Simulation summary

Task: estimate the rVV10 result for substitutional boron on the silicon site (B_Si) in monoclinic Ge2Si (space group P21/m) (1 in 8) (remark: doubtful: it includes the strain energy of another functional's geometry).
Answer: energy of substitution 0.72 eV

Task: estimate the DFT (LDA) result for orthorhombic BiSeI(010) surface (space group Pnma) (8.4 Å film).
Answer: computed direct band gap 1.684 eV
Experimentally, BiSeI (Pnma) has a smallest direct gap of 1.39 eV (film, room-temperature photoluminescence peak).

Task: estimate the DFT-r2SCAN result for substitutional zinc on the platinum site (Zn_Pt) in cubic PtVTi2 (space group Fm-3m) (1 in 8).
Answer: energy of substitution 1.86 eV

Task: estimate the DFT (LDA) result for vacancy-ordered double perovskite SnCs2Cl6(111) surface (18.6 Å film).
Answer: conduction band minimum below the vacuum level 4.48 eV

Task: estimate the revPBE result for trigonal Ga4CaBaP4 (space group P-3m1).
Answer: computed VBM–CBM gap 0.00 eV

Q: What does HSE06@PBE give for orthorhombic SrCl2(010) surface (space group Pnnm) (6.6 Å film)?
A: The conduction band minimum below the vacuum level is 2.11 eV.

Task: estimate the LAK result for ZrSc3B2C4 (space group Amm2) (remark: doubtful: it includes the strain energy of another functional's geometry).
Answer: alloy formation enthalpy from the I4/mmm parent compounds Sc2BC2 and Zr2BC2 -11.38 meV/atom

Q: What does DFT-PBEsol give for substitutional lead on the aluminum site (Pb_Al) in rhombohedral ordered In1.5Al0.5O3 (space group R3) (1 in 4) (remark: doubtful)?
A: The total magnetization of the cell is 0.481 μB and the maximum local spin moment is 0.055 μB.

Q: What does DFT (LDA) give for a two-dimensional structure of trigonal ordered PtSe1.5Te0.5 (space group P3m1) (1 layer) (remark: doubtful)?
A: The conduction band minimum below the vacuum level is 5.19 eV.

Q: What does DFT (LDA) give for substitutional aluminum on the hafnium site (Al_Hf) in trigonal ordered Ti0.5Hf0.5Se2 (space group P-3m1) (1 in 4) (remark: doubtful: it includes the strain energy of another functional's geometry)?
A: The energy of substitution is 2.35 eV.

Task: estimate the DFT-r2SCAN result for rhombohedral ordered W0.75Mo0.25(0001) surface (space group R-3m) (5.5 Å film).
Answer: vacuum work function 4.17 eV

Task: estimate the PBE0+D3(BJ) result for monoclinic SnZnO3 (space group C2/m).
Answer: computed VBM–CBM gap 3.96 eV
As measured, SnZnO3 (R-3) has a band gap of 3.7 eV (powder, optical absorption).

Q: What does DFT-PBE give for rhombohedral BiKO3 (space group R-3)?
A: The E_form is -1.12 eV/atom.

Q: What does DFT-PBEsol give for the neutral hafnium vacancy (V_Hf) in tetragonal AuHf2 (space group I4/mmm) (under -0.75% of biaxial strain in the (001) plane, 27-atom cell)?
A: The average outward breathing displacement of the defect's nearest neighbours is 0.005 Å and the maximum displacement of a host atom from its unrelaxed position is 0.123 Å.

Task: estimate the DFT-PBE result for antifluorite Na2Te(110) surface (15.5 Å film).
Answer: ionization potential (IP) 4.68 eV

Task: estimate the DFT-PBE result for substitutional gallium on the germanium site (Ga_Ge) (site 4 of 5) in trigonal ordered Sn0.25Ge0.625Si0.125 (space group P3m1) (5% Ga).
Answer: unit-cell edge length a 4.198 Å, unit-cell parameter c 13.82 Å, average nearest-neighbor distance at the 4-coordinate dopant site 2.552 Å and ΔV_atom/V_atom -0.216 %